Computed values

1. Y2Co3RuSi4 (space group P-4m2, #115): PBEsol total magnetic moment per atom 0.0 μB per atom
2. SmScP2 (space group R-3m, #166): LDA total magnetic moment per atom 1.3 μB per atom
3. MnPtS4 (space group C2/m, #12): HSE06 total magnetic moment per atom 0.5 μB per atom
4. VSeS (space group P3m1, #156), 3/3 superlattice: r²SCAN+D3(BJ) total magnetic moment per atom 0.3 μB per atom
5. 1T-CrTe2: SCAN+rVV10 total magnetic moment per atom 0.8 μB per atom; vs experiment: saturation moment per atom = 0.5667 μB
6. Fe2CoNi4W (space group P4/mmm, #123), 2/2 superlattice: PBEsol total magnetic moment per atom 0.8 μB per atom
7. Ta3FeNi (space group Cmmm, #65), 1/1 superlattice: LDA total magnetic moment per atom 0.2 μB per atom
8. Sr2MnZnO2S2 (space group P3m1, #156): N12-SX total magnetic moment per atom 0.6 μB per atom
9. U2CuNiP4 (space group P21/m), 2 + 2 superlattice: HSE06 total magnetic moment per atom 0.5 μB per atom
10. Y2Co3RuSi2Ge2 (space group Pm), 2 + 2 superlattice: r2SCAN (remark: doubtful) total magnetic moment per atom 0.1 μB per atom
11. Sc4CoZnAlGa (space group R3m, #160), 1/1 superlattice: PBEsol total magnetic moment per atom 0.1 μB per atom
12. TiTaMoCo (space group Imm2, #44): r2SCAN total magnetic moment per atom 0.3 μB per atom